Calculated properties

Q: What does LDA (VWN) give for InScPCl (P4mm)?
A: The calculated band gap is 0.00 eV.

Task: estimate the GGA-PBE result for CrCTe (Pmn2_1) (-2% biaxial strain in the (010) plane).
Answer: largest C–ligand distance in the first coordination shell 2.169 Å and strain perpendicular to the (010) plane 2.282 %

Q: What does PET-OMat-S (machine-learned potential) give for Fe2PtNi9 (P4/mmm) (+2% uniaxial strain along [100], other dimensions held)?
A: The strain energy E_s is 3.642 meV atom⁻¹ and the longitudinal stress in uniaxial tension (+) or compression (−) is 5.074 GPa.

Q: What does PBE0@PBE give for NaSi (sodium monosilicide) (I4_1/acd)?
A: The calculated E_g^dir is 2.015 eV.

Q: What does r²SCAN give for CoCu (P3m1) (+1.5% biaxial strain in the (0001) plane, other dimensions held)?
A: The DOS within ~0.2 eV of E_F is 0.553 states/eV per atom, the spin polarization P close to the Fermi level is -50.20 % and the largest atomic spin magnetic moment is 1.948 μ_B.

Q: What does AM05 give for wurtzite GaN (P63mc)?
A: The electron band mass is 0.16 mₑ.
Experimentally, it has an electron mass of 0.2 m_e (wurtzite).

Q: What does GGA-PBE give for WTiO4 (Cmmm)?
A: The lowest Γ-point phonon frequency excluding acoustic modes (imaginary reported as negative) is 126.7 1/cm.

Task: estimate the GGA-PBEsol result for CsMnI3 (P63/mmc).
Answer: largest atomic spin magnetic moment 4.316 μ_B
As measured, it has an ordered moment of 3.7 μB (for Mn, at a low temperature, by neutron scattering).

Q: What does GGA-PBE give for Hg3SSeTe (P3m1) (+1.6% biaxial strain in the (0001) plane, other dimensions held)?
A: The strain energy E_s is 4.367 meV atom⁻¹ and the avg. in-plane stress (+ = tension) is 1.362 GPa.

Task: estimate the r²SCAN result for IrGe (Pnma) (-1% biaxial strain in the (001) plane).
Answer: average volume per atom 15.6 Å3/atom
In experiments on unstrained IrGe (Pnma), the volume is 15.37 Å³/atom (diffraction).

Q: What does PBE+D3(BJ) give for W3MoS6Se2 (Imm2) (-2% biaxial strain in the (010) plane)?
A: The hole effective mass (harmonic mean over directions) is 0.828 mₑ, the strain energy E_s is 13.38 meV atom⁻¹ and the avg. in-plane stress (+ = tension) is -6.005 GPa.

Task: estimate the r²SCAN result for Hg2SSe (P3m1) (+1% uniaxial strain along [0001]) (remark: without LO-TO splitting).
Answer: maximum zone-center phonon frequency (no LO-TO splitting) 238 1/cm

Task: estimate the PET-MAD-S 1.6+D3(BJ) (machine-learned potential) result for In2Ga2S3Se (P3m1) (+0.5% biaxial strain in the (0001) plane).
Answer: strain energy E_s 0.432 meV atom⁻¹ and avg. in-plane stress (+ = tension) 0.560 GPa

Task: estimate the GGA-PBE result for NaCuH2Te2 (Pccm).
Answer: E_f -0.10 eV atom⁻¹

Task: estimate the GFN1-xTB (tight binding) result for Ga3AlO6 (Cm) (-0.8% biaxial strain in the (001) plane).
Answer: average volume per atom 11.0 Å3/atom

Task: estimate the HSE result for HfTi3O8 (P2/m) (-1.5% biaxial strain in the (100) plane).
Answer: calculated band gap 3.67 eV

Q: What does GGA-PBE give for Co2NiRuSi8 (Pmm2)?
A: The unit-cell parameter a is 3.806 Å, the unit-cell edge length b is 5.533 Å, the cell parameter along the c axis is 7.698 Å, the theoretical density is 5.144 g/cm^3 and the average nearest-neighbour interatomic distance is 2.329 Å.

Task: estimate the HSEsol result for WZr3S2Se6 (P3m1).
Answer: calculated band gap 0.00 eV

Task: estimate the GGA-PBEsol result for Li2Br3 (R-3c) (at 2 GPa).
Answer: DOS within ~0.2 eV of E_F 0.965 states/eV per atom

Q: What does PET-OMat-S (machine-learned potential) give for Sr2FeOsO6 (Fm-3m)?
A: The average volume per atom is 12.5 Å3/atom.

Task: estimate the GGA-PBEsol result for a free-standing 2D crystal of Bi2OS2.
Answer: calculated band gap 1.01 eV

Task: estimate the GGA-PBEsol result for Y2TaNbO8 (C2) (+0.75% uniaxial strain along [001]).
Answer: hole effective mass (harmonic mean over directions) 1.744 mₑ, strain energy E_s 0.517 meV atom⁻¹ and longitudinal stress in uniaxial tension (+) or compression (−) 1.887 GPa

Q: What does HSE06@PBE give for MgO2 (R-3m) (+1.8% shear strain between [1-100] and [0001])?
A: The calculated band gap is 4.56 eV.
Measurements on MgO2 (Pa-3) find an optical gap of 4.41 eV (nanostructure, UV-Vis absorption).

Task: estimate the LDA result for Mg4Zn3O7 (R-3m) (+2.25% uniaxial strain along [0001], other dimensions held).
Answer: electron band mass 0.27 mₑ